First-principles data

ScAlCO [P6₃mc]
functional: r2SCANh
atomic volume: 11.5 Å3/atom
expt.: ScAlCO (R-3m): volume = 11.55 Å³/atom (293 K, diffraction)

intermetallic Yb₂Pd₂Cd [P4/mbm]
functional: r2SCAN+rVV10
formation energy per atom: -0.75 eV/atom

Al4GeAs4O18 [Cmm2], neutral O vacancy, O-rich
functional: r2SCAN meta-GGA
formation energy: 3.57 eV

Y2O2(CO3) [Cm]
functional: r2SCAN meta-GGA
atomic volume: 12.1 Å3/atom

MoS2: monolayer MoS2 with 4 O added, structure 4bdffb
functional: PBEsol
energy relative to the starting structure: -0.64 eV

+0.6%-strained InP with Cd doping of 1.1×10¹⁵ cm⁻³
functional: effective-mass theory with HSE06 parameters and dopant level
binding energy Eb: 39.5 meV

rhombohedral potassium iodate
functional: r2SCAN meta-GGA
atomic volume: 17.8 Å3/atom
expt.: KIO3 (P1): volume = 17.76 Å³/atom (diffraction)

Cs2TiS3 [Cmcm]
functional: r2SCAN+rVV10
net magnetization: 0.00 μB per atom